Formula & Space group & System & observed & Method & Result \\
\hline
cubic sodium molybdate & Fd-3m, #227 & - & refractive index 1.714 & DFT (r2SCAN) & lowest zone-center optical phonon frequency (negative if imaginary) 121.4 cm⁻¹; one-third of the trace of the high-frequency dielectric tensor 2.806; isotropically averaged refractive index n(λ → ∞) 1.675; optical anisotropy Δn (n_e − n_o) 0.000 \\
LiH & Fm-3m & +1.6% uniaxial strain along [111], other dimensions held & unstrained LiH (Fm-3m): electronic permittivity 3.6 (table mostly at 300 K), refractive index 1.9847 (at 589.2 nm, 298 K, prism refraction) & DFT-PBEsol & lowest zone-center optical phonon frequency (negative if imaginary) 611.6 cm⁻¹; one-third of the trace of the high-frequency dielectric tensor 4.683; isotropically averaged refractive index n(λ → ∞) 2.164; optical anisotropy Δn (n_e − n_o) 0.000 \\
B1 scandium nitride & - & under biaxial strain of +3% in the (001) plane & - & DFT-PBE & lowest zone-center optical phonon frequency (negative if imaginary) 175.5 cm⁻¹ \\
rhombohedral Ta₂NbN₃ & R32, #155 & under biaxial strain of -1.6% in the (10-10) plane & - & DFT (LDA) & lowest zone-center optical phonon frequency (negative if imaginary) 225.0 cm⁻¹ \\